Simulation summary

- AgBrCl2Sr (P21/m): HSE06 calculated smallest direct gap 4.28 eV, calculated band gap including spin-orbit coupling 4.18 eV
- Cl3FFe2 (C2/m): HSE06 calculated smallest direct gap 3.70 eV
- C2CuRb (P4/mmm): r²SCAN calculated smallest direct gap 2.05 eV
- ordered FeTe0.5Se0.5 (P4mm): r2SCAN+rVV10 calculated smallest direct gap 0.12 eV, calculated band gap including spin-orbit coupling 0.00 eV
- BaSr2SnCl8 (Pmmm): HSE06 calculated smallest direct gap 4.75 eV, calculated band gap including spin-orbit coupling 4.56 eV, calculated minimum direct band gap with spin-orbit coupling 4.66 eV
- RbKCrO4 (P21/m): HSE06 calculated smallest direct gap 4.62 eV, calculated band gap including spin-orbit coupling 4.60 eV
- At2Cl3Tl5 (C2/m): r2SCAN+rVV10 calculated smallest direct gap 2.01 eV, calculated band gap including spin-orbit coupling 1.45 eV, calculated minimum direct band gap with spin-orbit coupling 1.46 eV
- Al2WO6 (P-31m): HSE06 calculated smallest direct gap 4.27 eV, calculated band gap including spin-orbit coupling 3.73 eV, calculated minimum direct band gap with spin-orbit coupling 4.22 eV
- K2TaF7 (Pnma): r²SCAN calculated smallest direct gap 6.41 eV, calculated band gap including spin-orbit coupling 6.33 eV
- AsPRh (P21): HSE06 calculated smallest direct gap 0.93 eV, calculated band gap including spin-orbit coupling 0.86 eV
- B4BiGa3O12 (R32): GW (G0W0 from r2SCAN) calculated smallest direct gap 6.50 eV, Z(VBM) 0.80, spectral weight of the quasiparticle peak at the CBM 0.84, calculated band gap including spin-orbit coupling 5.31 eV, calculated minimum direct band gap with spin-orbit coupling 5.37 eV
- MnAm6Ge2S14 (P3): HSE06 calculated smallest direct gap 0.64 eV
- Cl6CuNaZn2 (C2/c): HSE06 calculated smallest direct gap 3.64 eV, calculated band gap including spin-orbit coupling 3.62 eV
- AcO7RbTa2 (P4/mmm): HSE06 calculated smallest direct gap 4.16 eV, calculated band gap including spin-orbit coupling 3.84 eV, calculated minimum direct band gap with spin-orbit coupling 3.99 eV
- ordered Rb1.5Li0.5CuCl4 (C2/m): HSE06 calculated smallest direct gap 2.21 eV
- C8H18Cl4Si2 (P-1): HSE06 calculated smallest direct gap 5.59 eV, calculated band gap including spin-orbit coupling 5.56 eV
- B2Cs2Li2O15P4 (P-1): HSE06 calculated smallest direct gap 7.41 eV, calculated band gap including spin-orbit coupling 7.35 eV
- C2KN5O2 (P-1): HSE06 calculated smallest direct gap 3.50 eV, calculated band gap including spin-orbit coupling 3.43 eV
- SrMoF5 (C2/c): HSE06 calculated smallest direct gap 4.10 eV
- Sr2FeTaO6 (P21/c): HSE06 calculated smallest direct gap 3.67 eV, calculated band gap including spin-orbit coupling 3.60 eV [measured: Sr2FeTaO6 (alloy, Pnma): band gap = 2.08 eV (nanostructure, diffuse reflectance)]
- Ag2Te3Ti (C2/m): HSE06 calculated smallest direct gap 0.87 eV, calculated band gap including spin-orbit coupling 0.58 eV, calculated minimum direct band gap with spin-orbit coupling 0.80 eV
- Ca2MnSe3 (Pnma): HSE06 calculated smallest direct gap 2.72 eV
- copper dithiocyanate (P-1): HSE06 calculated smallest direct gap 2.27 eV [measured: optical gap = 1.3 eV (give or take 0.1, at an unstated temperature, by diffuse reflectance, on a powder)]
- Sc2(CN2)3 (R-3c): HSE06 calculated smallest direct gap 4.71 eV, calculated band gap including spin-orbit coupling 4.67 eV